{"compound": "molybdenum", "space_group": "#229", "system": "(110) facet, 11.0 Å thin film", "method": "spline MEAM (force field)", "surface energy [J/m^2]": 2.6, "measured": "Mo (Im-3m): mean surface energy = 2.6 J/m²"}
{"compound": "Ge₂AsP", "system": "sheet", "method": "HSE03", "valence band maximum below the vacuum level [eV]": 5.8}
{"compound": "AlGaO₃", "space_group": "#2", "system": "In_Al center, 1 of 6 replaced", "method": "HSE06@PBE", "calculated max. energy gap near EF [eV]": 4.596, "calculated energy gap between occupied and unoccupied states [eV]": 4.596, "measured": "AlGaO3 (alloy, R-3c): band gap = 6.45 eV (film, XPS energy-loss onset)"}
{"compound": "Cs₃Cd₂PbF₉", "space_group": "#164", "method": "PET-MAD-S 1.6+D3(BJ) (machine-learned potential)", "cell volume per atom [A^3/atom]": 19}
{"compound": "B₃N₂P", "space_group": "#156", "system": "neutral V_B center (next to 4 N), 24 atoms per supercell", "method": "PBEsol", "remark": "doubtful", "DOS within ~0.4 eV of EF [states/eV per atom]": 0.111}
{"compound": "W₂SiGe", "space_group": "#25", "system": "neutral V_W center (next to 4 Ge and 2 Si), 32 atoms per supercell", "method": "PBE", "DOS within ~0.4 eV of EF [states/eV per atom]": 0.450}
{"compound": "ScAg₂", "space_group": "#139", "system": "(001) facet, 13.5 Å thin film", "method": "LDA", "remark": "doubtful: it includes the strain energy of another functional's geometry", "surface energy [J/m^2]": 1.8}
{"compound": "NiFe", "system": "(110) film, about 9 Å thick ({100} on the underlying cubic axes), with Mn for the outermost Fe", "method": "PBE", "DOS within ~0.2 eV of EF [states/eV per atom]": 0.879, "spin polarization near the Fermi level [%]": -33.97, "largest single-site spin moment (m_max) [μ_B]": 3.711}
{"compound": "Ta2C", "system": "(10-10) film, about 8 Å thick", "method": "PBE", "workfunction [eV]": 3.7}
{"compound": "SrSi2", "space_group": "P4132", "system": "As substituting for Si, 1 in 16", "method": "LDA", "remark": "doubtful: it includes the strain energy of another functional's geometry", "energy of substitution [eV]": -0.1}
{"compound": "CuAu-ordered GaAlN2", "space_group": "P-4m2", "method": "PBE", "a-axis length [Å]": 3.168, "unit-cell edge length c [Å]": 4.463}
{"compound": "Ga₄Se₃S", "space_group": "#156", "system": "Zn_Ga center (site 3 of 4), -2.4% biaxial strain in the (0001) plane, 1/16 doping", "method": "PBE+rVV10L", "remark": "doubtful", "total magnetization of the cell [μ_B]": 0.004, "largest single-site spin moment (m_max) [μ_B]": 0.000}
{"compound": "Zn5S2Se2Te", "space_group": "Imm2", "system": "P substituting for Se (site 2 of 2), 1 in 6", "method": "PBEsol", "calculated max. energy gap near EF [eV]": 1.187, "calculated energy gap between occupied and unoccupied states [eV]": 0.000}
{"compound": "KHg₂", "space_group": "#74", "method": "PBEsol", "DOS within ~0.2 eV of EF [states/eV per atom]": 0.526}
{"compound": "1H-CaAlSi", "space_group": "#187", "system": "(11-20) facet, 10.5 Å thin film", "method": "PBEsol", "average nearest-neighbor distance [Å]": 2.678, "vertical distance between the film's topmost and bottommost nuclei [Å]": 8.778, "closest atom–atom distance [Å]": 2.410}
{"compound": "InGaPAs", "space_group": "P3m1", "system": "(11-20) surface, 4.1 Å film", "method": "PBEsol", "valence band maximum below the vacuum level [eV]": 5.6}
{"compound": "Pb₄TeSSe₂", "space_group": "#99", "system": "(110) facet, 6.1 Å thin film", "method": "HSE06", "calculated band gap [eV]": 1.6}
{"compound": "gahnite (zinc aluminate)", "system": "neutral Hᵢ center, 28 atoms per supercell", "method": "PBEsol", "remark": "doubtful", "largest single-site spin moment (m_max) [μ_B]": 0.403}
{"compound": "Mn2OS", "space_group": "R-3m", "method": "PBEsol", "remark": "not the ground state", "a-axis length [Å]": 3.238, "unit-cell edge length c [Å]": 16.18}
{"compound": "LiGaS2", "space_group": "Pmn21", "method": "AM05", "calculated Eg^dir [eV]": 1.593, "measured": "LiGaS2 (Pna21): band gap = 3.93 eV (300 K, optical absorption)"}
{"compound": "TiSiC₂", "space_group": "#186", "system": "(11-20) facet, 8.0 Å thin film", "method": "PBE", "valence band maximum below the vacuum level [eV]": 4.3}
{"compound": "GaAl3InSb5", "space_group": "Cm", "method": "PBEsol", "direction-averaged hole mass mh (harmonic mean) [mₑ]": 0.114, "ΔE_mix vs. Imm2 GaAl₄Sb₅ and Imm2 GaIn₄Sb₅ [meV/atom]": 2.692}
{"compound": "BaSr3F4Cl4", "space_group": "I4mm", "method": "SevenNet-l3i5 (machine-learned potential)", "formation energy [eV per atom]": -3.3}
{"compound": "GaZnAlO4", "space_group": "R3m", "system": "neutral O vacancy (next to 1 Ga and 3 Zn), 28-atom cell", "method": "HSE06@PBE", "calculated max. energy gap near EF [eV]": 2.556, "calculated energy gap between occupied and unoccupied states [eV]": 2.556}
{"compound": "Ga5AlN6", "space_group": "P31m", "system": "C substituting for N (site 1 of 3), 5.56% C", "method": "AM05", "remark": "doubtful: the moment doesn't fit the electron count, so bands are partly filled on this k-mesh", "total magnetization of the cell [μ_B]": 0.767, "largest single-site spin moment (m_max) [μ_B]": 0.269}
{"compound": "GeBi2Te4", "system": "I substituting for Te (3-fold site) in a sheet, 1 in 16", "method": "PBE", "a-axis length [Å]": 4.405, "distance between the outermost atomic planes [Å]": 11.13, "average distance from the impurity site to the 3 nearest atoms [Å]": 3.294, "ΔA_atom/A_atom [%]": 1.892}
{"compound": "SiO2", "system": "(010) film, about 9 Å thick, with Se for the outermost O", "method": "HSE06", "calculated band gap [eV]": 1.7}
{"compound": "Mn₃Al", "space_group": "#225", "method": "LDA", "remark": "not the ground state; doubtful", "DOS within ~0.2 eV of EF [states/eV per atom]": 1.281, "average Fermi velocity [10⁵ m/s]": 1.504, "largest single-site spin moment (m_max) [μ_B]": 1.851}
{"compound": "cubic Laves phase CaPd₂", "system": "Hf_Ca center, 12.5% Hf doping", "method": "PBEsol", "a-axis length [Å]": 7.578, "average distance from the impurity site to the 16 nearest atoms [Å]": 3.129, "relative variation of the volume per atom [%]": -1.179}
{"compound": "Pb₆Zn₂S₃Se₅", "space_group": "#6", "system": "neutral Pb_S center (next to 3 Pb), 32 atoms per supercell", "method": "r2SCAN+rVV10", "total magnetization of the cell [μ_B]": 1.996, "largest single-site spin moment (m_max) [μ_B]": 0.635}
{"compound": "alpha-magnesium", "system": "(0001) facet, 5.2 Å thin film", "method": "PBE", "workfunction [eV]": 3.8, "measured": "work function = 3.84 eV (hcp, (0001) face)"}
{"compound": "vanadium diselenide", "space_group": "#164", "system": "sheet, N = 4 layers", "method": "LDA", "remark": "not the ground state; doubtful", "workfunction [eV]": 5.3, "measured": "VSe2 (P-3m1): work function = 5 eV (film, 1 layer, 300 K, synchrotron photoemission)"}